DFT results

compound & space group & case & method & remark & result & experiment \\
\hline
Ti4MnSe8 & R-3m & P substituting for Se (3-fold site), 1 in 16 & PBEsol+DMFT & - & largest lasting moment of a d shell in the paramagnet 4.286 μB; largest instantaneous moment of a d shell 4.351 μB & - \\
MnCu2Zn6 & C2/m & - & DFT (r2SCAN) & not the ground state; without LO-TO splitting & highest zone-center phonon 227 cm⁻¹ & - \\
Li$_3$SbNi$_2$O$_6$ & C2/m, No. 12 & - & r²SCAN0 & - & calculated widest gap near the Fermi level 5.701 eV; calculated gap between filled and empty levels 5.701 eV; largest spin moment on one atom 1.764 μB & ordered moment = 1.62 μB (for Ni, at a low temperature, by neutron diffraction, on a powder) \\
Y$_2$H$_2$ClI$_3$ & P3m1, No. 156 & - & HSE06+D3(BJ) & - & calculated widest gap near the Fermi level 3.870 eV; calculated gap between filled and empty levels 3.870 eV & - \\
VTi$_3$C$_2$P$_2$ & P3m1, No. 156 & point defect $\mathrm{Nb_{V}}$, 1 out of 4 & DFT (r2SCAN) & - & lattice constant a 3.170 Å; lattice constant c 11.34 Å; mean distance from the doped site to its 3 nearest neighbours 2.194 Å; change in volume per atom 1.530 % & - \\
Ti$_2$ScKO$_6$ & C2/c, No. 15 & (001) slab, film thickness 5.9 Å & hybrid DFT (HSE06) & - & electron affinity 1.48 eV & - \\
Al2TeSe & P3m1 & Zn substituting for Al (site 2 of 4), 1 in 16 & HSE06+D3(BJ) & doubtful: it includes the strain energy of another functional's geometry & substitution energy 0.94 eV & - \\
Zn$_2$RhCa & Cmcm, No. 63 & - & PET-OMat-S (machine-learned potential) & - & formation energy -0.41 eV per atom & - \\